| Crystal | Symmetry | Case | Functional | Remark | Result | experimental value |
|---|---|---|---|---|---|---|
| LiSbTa2N4 | I-4m2 | - | PET-MAD-S 1.6 (machine-learned potential) | - | elastic stiffness c44 49.91 GPa; polycrystalline Poisson's ratio ν (Hill average) 0.302; longitudinal wave velocity of the polycrystalline aggregate 5.654 km/s; transverse wave speed cT in a polycrystalline solid 3.011 km/s; elastic-constant Debye temperature TD 451.7 K | - |
| LaYTa2O8 | No. 3 | +3% shear, axes [010] and [100] | PBE | - | average distance from each atom to its closest neighbor 2.004 Å; minimum first-shell coordination distance d_min of O 1.881 Å; first-shell O bond distance (max.) 2.223 Å | - |
| Hf3NbO8 | P4/mmm | - | PBE | doubtful | near-Fermi-level density of states (DOS, window half-width ≈ 0.4 eV) 0.308 states/eV per atom | - |
| Bi8Se3S | P3m1 | - | PBEsol+D3 | doubtful: it includes the strain energy of another functional's geometry | E_form -0.2 eV atom⁻¹ | - |
| CoCu | No. 156 | under biaxial strain of -1.5% in the (0001) plane | MEAM (force field) | - | strain energy 5.315 meV per atom; mean biaxial stress (tension positive) -5.112 GPa | - |
| zinc blende indium bismuthide | - | under biaxial strain of -1.6% in the (110) plane | PET-OMat-S (machine-learned potential) | - | cell volume per atom 40 A^3/atom | unstrained InBi (P4/nmm): volume = 29.88 Å³/atom (diffraction) |
| Si | Ia-3 | - | revPBE | - | calculated VBM–CBM gap 0.0 eV | band gap = 0.03 eV (BC8, direct) |
| BaZrGa2Pb2 | No. 38 | - | PBEsol | - | near-Fermi-level density of states (DOS, window half-width ≈ 0.2 eV) 0.553 states/eV per atom | - |
| PdNiSi | No. 156 | - | r2SCAN | doubtful: it relaxed to a cell whose proportions differ from the given one's by over 8% | near-Fermi-level density of states (DOS, window half-width ≈ 0.2 eV) 0.388 states/eV per atom | - |
| Bi2Se3 | - | sheet, +3% biaxial strain in its plane | PBE | without LO-TO splitting | ω_max(Γ) 162 cm^-1 | - |
| HFeSe2 | No. 58 | under biaxial strain of +1.6% in the (001) plane | PBEsol | - | unit-cell edge length a 5.284 Å; b-axis length 5.888 Å; unit-cell edge length c 3.575 Å; mass density 6.412 g cm⁻³; average distance from each atom to its closest neighbor 1.879 Å; minimum first-shell coordination distance d_min of Se 1.714 Å | - |
| B2Te5 | No. 87 | - | PBE | - | cell volume per atom 28 A^3/atom | - |
| GeBi3SbSe7 | No. 156 | - | PBEsol | doubtful: the gap is so narrow that the bands may be crossed or inverted | calculated VBM–CBM gap 0.1 eV | - |
| titanium nitride | - | under biaxial strain of +1% in the (001) plane | PET-MAD-S 1.6 (machine-learned potential) | - | min. optical phonon freq. at Γ (imag. as negative) 507.3 cm^-1 | - |
| ScGeBi3Se7 | P3m1 | - | r2SCAN+rVV10 | - | unit-cell edge length a 4.052 Å; unit-cell edge length c 22.73 Å; mass density 6.665 g cm⁻³; average distance from each atom to its closest neighbor 2.800 Å; minimum first-shell coordination distance d_min of Ge 2.801 Å; first-shell Ge bond distance (max.) 2.834 Å | - |
| CsInPb2F6 | No. 146 | - | PBE | - | me* 0.86 m_e | - |
| ordered PbTe0.5S0.5 | No. 166 | uniaxial [11-20] strain of +1% | PBE | - | cell volume per atom 32 A^3/atom | - |
| B3 beryllium selenide | - | - | LDA | - | εs 8 | - |
| NdNi2Si2 | I4/mmm | - | PBEsol | - | near-Fermi-level density of states (DOS, window half-width ≈ 0.2 eV) 2.196 states/eV per atom; spin polarization near the Fermi level 62.03 %; largest local spin magnetic moment μ_spin 2.931 μB | - |
| ordered Mg0.5Zn0.5O | No. 31 | - | MACE-MPA-0+D3(BJ) (machine-learned potential) | - | E_form -2.2 eV atom⁻¹ | - |
| ordered ZnS0.5Se0.5 | No. 216 | - | PBE | - | total energy with respect to the R3m-ordered phase 0.009 meV per atom | - |
| Al2TaNbO8 | I-4m2 | - | LDA | - | directionally averaged hole effective mass (harmonic mean) 2.101 m_e | - |
| rock-salt RbH | Fm-3m | - | PBEsol | - | average ε∞ 2.957; long-wavelength index of refraction (isotropic average) 1.720; birefringence (ne − no) 0.000 | - |
| Nb2TiVSi4 | Pmm2 | +1.2% uniaxial strain along [100] | r2SCAN | - | near-Fermi-level density of states (DOS, window half-width ≈ 0.2 eV) 0.453 states/eV per atom | - |